[GLLB-SC] cubic BaSnO3 in Pm-3m, -0.5% uniaxial strain along [001]: electron effective mass = 0.23 electron masses; vs measured: BaSnO3 (cubic perovskite, Pm-3m): electron mass 0.19 m_e (doped, film, 300 K, FTIR free carrier absorption with Hall carrier concentration)
[PBE] WMoO6 in P4mm, +2.4% biaxial strain in the (001) plane: volume = 15 Å³ per atom
[SevenNet-l3i5+D3(BJ) (machine-learned potential)] A-type Lu2O3: formation energy = -3.7 eV per atom; vs measured: Lu2O3 (cubic, Ia-3): formation enthalpy -1878.2 kJ/mol (298 K)
[LDA] β-FePO4 (remark: not the ground state): magnetic moment = 0.8 μB per atom
[LDA] rhombohedral BeMg3Hg3S7 in R3m: lattice constant a = 3.946 Å, lattice constant c = 68.52 Å, density = 4.897 g/cm³, mean distance to the nearest neighbour = 2.374 Å, shortest distance from S to its first shell of neighbours = 2.056 Å, longest distance from S to its first shell of neighbours = 2.507 Å
[PBEsol] rhombohedral AlBN2 in R3m, +1% (0001) biaxial strain (remark: without LO-TO splitting): highest zone-center phonon = 1020 cm⁻¹
[optB88-vdW+U] tetragonal SnZnO2 in P4mm: electron effective mass = 0.51 electron masses
[PBEsol] 4H-Cu in P63/mmc, +0.5% uniaxial strain along [11-20]: calculated band gap = 0.0 eV; vs measured: unstrained Cu (Fm-3m): band gap 0 eV (a metal, no gap)
[PBEsol] trigonal InGaNAs in P3m1, [0001] axis strained by +2.4%, remaining dimensions unchanged: mean distance to the nearest neighbour = 2.146 Å, shortest distance from N to its first shell of neighbours = 1.961 Å, longest distance from N to its first shell of neighbours = 1.961 Å
[PBE] Ga3Se2S, two-dimensional structure, biaxially strained in plane by +1.5%: ionization energy = 5.9 eV
[PBEsol] orthorhombic Cs2MnSe2 in Ibam: largest spin moment on one atom = 4.187 μB
[PBE] orthorhombic Sc2LuAl3O9 in Cmmm: formation energy = -3.0 eV per atom